| compound | space group | case | theory | remark | result | expt. |
|---|---|---|---|---|---|---|
| WSSe | - | sheet | r2SCAN meta-GGA | doubtful | ionization potential 5.98 eV | - |
| Cu2S | Fm-3m | - | SevenNet-l3i5 (machine-learned potential) | - | volume 14.3 Å³ per atom | Cu2S (P43212): volume = 15.02 Å³/atom (diffraction) |
| CuAl₂ | P-3m1, trigonal | (0001)-plane biaxial strain: +1% | EAM (force field) | - | volume 14.0 Å³ per atom | unstrained CuAl2 (I4/mcm): volume = 14.96 Å³/atom (diffraction) |
| InGa3Te4 | P3m1 | - | PET-MAD-S 1.6+D3(BJ) (machine-learned potential) | - | elastic constant C44 9.32 GPa; Poisson's ratio (Hill average) 0.243 | - |
| Pt₂FeMn | I-4m2, tetragonal | - | DFT (PBE) | not the ground state | energy of formation -0.22 eV per atom | - |
| hcp copper | - | - | LDA (VWN) | - | density of states within about 0.2 eV of the Fermi level 0.323 states/eV per atom; mean Fermi velocity 9.686 10⁵ m/s | - |
| ZrHf₂SiO₈ | I-4m2, tetragonal | - | PBEsol+U | - | mean electron mass 0.59 electron masses | - |
| ordered Sn₀.₁₂₅Ge₀.₁₂₅Si₀.₇₅ | R3m, rhombohedral | (0001)-plane biaxial strain: +3.6% | AM05 | without LO-TO splitting | top optical phonon 468 cm⁻¹ | - |
| V4GeSn3 | Cm | - | r2SCAN meta-GGA | - | energy of formation 0.32 eV per atom | - |
| Cd3PbS4 | Pm-3m | - | PET-OMAD-S (machine-learned potential) | without LO-TO splitting | top optical phonon 229 cm⁻¹ | - |
| NiCo₃Ru | R3m, rhombohedral | - | r2SCAN meta-GGA | - | density 9.696 g/cm³; mean distance to the nearest neighbour 2.489 Å; lattice constant a 2.546 Å; lattice constant c 30.80 Å; mean distance from the Ru site to its 12 nearest neighbours 2.571 Å | - |
| PdTiSi₂ | P2₁/m, monoclinic | P = 9 GPa | DFT (PBEsol) | - | computed band gap 0.00 eV | - |
| GaTi₂SeS₂ | C2, monoclinic | +2.4% [010] uniaxial strain | PET-OMAD-S (machine-learned potential) | - | volume 16.3 Å³ per atom | - |
| TaBiS₄ | P2/m, monoclinic | - | DFT-LDA | - | volume 21.4 Å³ per atom | - |
| Pb₃CdTeSe₃ | Cm, monoclinic | at the lattice parameters of Pb₃GeTeSe₃ | DFT (PBEsol) | - | computed band gap 0.00 eV | - |
| ZrGeSi₄N₈ | I-4, tetragonal | - | DFT (PBE) | - | volume 11.0 Å³ per atom | - |
| Nb₂S₅ | C2/m, monoclinic | - | DFT (PBE) | - | density of states at the Fermi level 0.025 states/eV per atom | - |
| ordered WS₀.₇₅Se₁.₂₅ | Cm, monoclinic | Cm ordered phase, 55% dissimilar pairs | r2SCAN+rVV10 | doubtful: it includes the strain energy of another functional's geometry | energy relative to the Cm order with 50% unlike pairs -0.571 meV/atom | - |
| ordered Ge₀.₂₅Si₀.₇₅ | Cmcm, orthorhombic | +1.5% [001] uniaxial strain | DFT (PBEsol) | - | energy relative to the unstrained cell 2.131 meV/atom; uniaxial stress, positive in tension 2.191 GPa | - |
| HfY₂GeO₇ | Cm, monoclinic | P = 2.5 GPa | DFT (PBE) | - | volume 12.5 Å³ per atom | - |
| MoVNbSc | Pm, monoclinic | +1.5% [100] uniaxial strain | PET-OMAD-S (machine-learned potential) | - | energy relative to the unstrained cell 0.998 meV/atom; uniaxial stress, positive in tension 1.318 GPa | - |
| Ni₃Co₃Mn₂ | P4mm, tetragonal | - | SevenNet-0 (machine-learned potential) | - | elastic constant C44 65.52 GPa; Poisson's ratio (Hill average) 0.302; longitudinal speed of sound in a polycrystal 4.456 km/s; transverse speed of sound in a polycrystal 2.373 km/s; elastic Debye temperature 353.0 K | - |
| RuFe | Pm-3m, cubic | (001)-plane biaxial strain: +1% | DFT (PBE) | - | net moment 0.00 μB per atom | - |
| NbAlPb₂O₆ | P4/mmm, tetragonal | (001)-plane biaxial strain: +1.5% | DFT-LDA | - | hole mass (harmonic mean over directions) 0.396 m_e; mean in-plane stress, positive in tension 5.439 GPa | - |
| ordered Ga₀.₅Al₀.₅Sb | F-43m, cubic | - | PBE+D3 | doubtful: it includes the strain energy of another functional's geometry | energy relative to the P-4m2 order -0.763 meV/atom | - |
| ordered AgTa₀.₅Nb₀.₅O₃ | Amm2, orthorhombic | - | HSE06@PBE | - | computed band gap 3.11 eV | - |
| rutile hafnium oxide | - | - | DFT (PBE) | - | energy of formation -3.55 eV per atom | HfO2 (monoclinic, P21/c): formation enthalpy = -1144.7 kJ/mol (298 K) |
| Ti₂TaZrSi₄ | Pmm2, orthorhombic | P = 9 GPa | revTPSS | - | density of states within about 0.2 eV of the Fermi level 0.497 states/eV per atom | - |
| GeSi3C3Sn | Cm | - | DFT (PBE) | - | density of states within about 0.2 eV of the Fermi level 0.126 states/eV per atom | - |
| zinc germanium nitride | P3m1, trigonal | - | DFT (PBE) | - | density 5.752 g/cm³; mean distance to the nearest neighbour 1.894 Å; lattice constant a 3.214 Å; lattice constant c 5.358 Å; mean distance from the Ge site to its first shell of neighbours 1.796 Å | - |
| Pt₃CoHf₂Si₄ | C222, orthorhombic | - | DFT (PBE) | - | net moment 0.09 μB per atom | - |
| AlNb₂C MAX phase | - | - | r2SCAN meta-GGA | - | volume 14.5 Å³ per atom | - |